Simulation summary

| Compound | Symmetry | System | experiment | Functional | Result |
|---|---|---|---|---|---|
| Si3GeS4Se4 | Imm2, No. 44 | - | - | rVV10 | B0 21 GPa |
| α-KBH4 | F-43m, No. 216 | - | - | DSH | calculated minimum vertical band gap 10.21 eV |
| Ba2ZnGa | P4/mmm, No. 123 | - | - | PET-OMat-S (machine-learned potential) | formation energy from the elements -0.24 eV/atom |
| Ni2Al | Fd-3m, No. 227 | lattice parameters set to Ni2In values | - | PBEsol | lowest Γ-point phonon frequency excluding acoustic modes (imaginary reported as negative) -50.30 cm^-1 |
| Sr3Ti2ZrO9 | P-3m1 | -1.2% biaxial strain in the (0001) plane | - | r2SCAN | lowest Γ-point phonon frequency excluding acoustic modes (imaginary reported as negative) 32.97 cm^-1; average high-frequency dielectric constant 5.046; directionally averaged long-wavelength refractive index 2.246; birefringence n∥ − n⊥ relative to the optic axis 0.014 |
| 2H-TaS2 | P63/mmc, No. 194 | under uniaxial strain of +1.5% in the [1-100] direction | - | r²SCAN+D3(BJ) | ⟨ε⊥⟩ -0.309 % |
| Rb2SeCl6 | Fm-3m, No. 225 | - | volume 27.59 Å³/atom (diffraction) | r2SCAN | mean atomic volume 28.3 Å³ per atom |
| MgCu2GeTeSe3 | Cm, No. 8 | - | - | PET-OMAD-S (machine-learned potential) | Voigt–Reuss–Hill shear modulus 20.33 GPa; E_VRH 54.56 GPa; highest Gamma-point phonon wavenumber of the calculated cell 278.1 cm^-1; MgCu2GeSe4–MgCu2GeTe4 mixing energy (I-42m endmembers as reference) 6.846 meV per atom; Poisson's ratio (Hill) 0.342; polycrystalline longitudinal sound velocity 4.042 km s⁻¹ |